| crystal | symmetry | system | functional | remark | result | lab value |
|---|---|---|---|---|---|---|
| Sr2TiMoS6 | I4/m | - | PW91 | - | near-Fermi-level density of states (DOS, window half-width ≈ 0.2 eV) 0.443 states/eV per atom; DOS spin polarization near EF 30.14 %; largest on-site spin moment 0.827 μ_B | - |
| SnCSi2O8 | C2 | +3% (010) biaxial strain | GGA-PBE | - | average electron effective mass 0.72 m₀ | - |
| fcc nickel | - | - | r²SCAN | - | volume 10.5 Å3/atom | volume 10.94 Å³/atom (diffraction) |
| rhombohedral perovskite potassium niobate | - | - | MACE-MPA-0 (machine-learned potential) | - | E_f -2.60 eV per atom | KNbO3 (orthorhombic perovskite, Amm2): formation enthalpy -1336 kJ/mol (powder, 298 K, oxide melt solution calorimetry with thermochemical cycle) |
| Li8CoO6 | P63cm | - | GGA-PBE | - | largest on-site spin moment 0.705 μ_B | - |
| CuCoSeTe | - | sheet, on the lattice of FeCoSeTe | GGA-PBE | doubtful | WF 4.63 eV | - |
| CdI2-type platinum diselenide | - | +2% (0001) biaxial strain | PBE+D3(BJ) | without LO-TO splitting | top zone-centre optical mode 211 cm⁻¹ | - |
| LaYO3 (lanthanum yttrium oxide) | P3m1 | biaxially strained by +2.25% in the (10-10) plane, cell otherwise fixed | HSE06@PBE | - | calculated minimum direct energy gap 6.016 eV | - |
| Hf3Si3N8 | Imm2 | 4 GPa | LDA | - | average electron effective mass 0.88 m₀ | - |
| cubic cesium cadmium chloride | Pm-3m | +2% (001) biaxial strain | mBJ | - | calculated band gap 3.75 eV | unstrained CsCdCl3 (P63/mmc): optical gap 4.75 eV (optical absorption) |
| 3R-TaS2 | R3m | started as R3m (form 1) | optB88-vdW | - | near-Fermi-level density of states (DOS, window half-width ≈ 0.2 eV) 0.755 states/eV per atom; Fermi-surface average of vF 2.699 10⁵ m/s | - |
| LuTaN2F2 | P-4m2 | - | rSCAN | doubtful | directionally averaged hole effective mass (harmonic mean) 5.545 m₀ | - |
| SbVF8 | C2/m | - | PBE+D3(BJ) | - | volume 13.6 Å3/atom | - |
| BaBiS2F | P4/nmm | - | PET-MAD-S 1.6+D3(BJ) (machine-learned potential) | - | volume 24.5 Å3/atom | - |
| YLuAl2O6 | P-3m1 | -2.4% (0001) biaxial strain | MACE-MPA-0 (machine-learned potential) | - | strain energy 9.311 meV/atom; direction-averaged in-plane stress σip (positive for tension) -5.471 GPa | - |
| TiPtSe2Te2 | P3m1 | -0.75% (0001) biaxial strain | PBE+D3(BJ) | doubtful: the average over energy may be far from the value at the Fermi level itself, and can even change the other way | near-Fermi-level density of states (DOS, window half-width ≈ 0.4 eV) 0.411 states/eV per atom | - |
| In3GaSb2P2 | Cmm2 | 3 GPa | GGA-PBEsol | - | cell parameter a 8.413 Å; unit-cell parameter b 8.509 Å; lattice parameter c 6.015 Å; crystallographic density Dx 5.550 g/cm^3; mean nearest-neighbor separation 2.499 Å; minimum first-shell distance around Ga 2.389 Å | - |
| BaCo2AsPO8 | R3 | -3% (0001) biaxial strain | GGA-PBE | - | net magnetic moment μ 0.46 μB per atom | - |
| Ag5PdSn2 | Pmm2 | - | GGA-PBE | - | E_f -0.10 eV per atom | - |
| MgCdZnO3 | P-3m1 | +1% (11-20) biaxial strain | SevenNet-l3i5 (machine-learned potential) | - | volume 11.2 Å3/atom | - |
| L10 NiAu | - | magnetic moments reversed on every other (110) plane | GGA-PBE | - | calculated band gap 0.00 eV | - |
| PbZnTe2 | I4/mcm | 2 GPa | AM05 | doubtful: the gap is so narrow that the bands may be crossed or inverted | calculated minimum direct energy gap 0.164 eV | - |
| CdPbO2 | - | sheet, -2% biaxial strain in its plane | GGA-PBEsol | doubtful | IP 4.03 eV | - |
| In2Si2O7 (indium disilicate) | Fd-3m | - | GGA-PBE | - | calculated band gap 1.80 eV | - |
| InGaAlAs3 | P3m1 | - | PW91 | - | calculated band gap 0.00 eV | - |
| BiSeI (bismuth selenoiodide) | Pnma | -0.8% strain applied along the [010] axis | PBE+D3(BJ) | - | average electron effective mass 0.26 m₀ | - |
| Eu2Co12Ni5 | R-3m | - | PBE+U | - | cell parameter a 8.387 Å; lattice parameter c 12.15 Å | - |
| Al2SeS | Pmn2_1 | -0.8% strain applied along the [100] axis | PET-OMat-S (machine-learned potential) | - | volume 25.2 Å3/atom | - |
| InAlPAs | P3m1 | +0.5% (0001) biaxial strain | GW (G₀W₀@PBE) | - | calculated band gap 1.91 eV | - |
| MnFeNi2 | I-4m2 | +2.4% biaxial strain in the (001) plane | LDA | not the ground state | volume 11.0 Å3/atom | - |
| TiNbSi4 | Amm2 | +3% strain applied along the [001] axis | GGA-PBEsol | - | near-Fermi-level density of states (DOS, window half-width ≈ 0.2 eV) 0.447 states/eV per atom; strain energy 6.670 meV/atom; stress along the uniaxial loading direction (positive for tension) 4.887 GPa | - |
| Mg2HfZrO6 | P4/mmm | - | r²SCAN | - | E_f -2.75 eV per atom | - |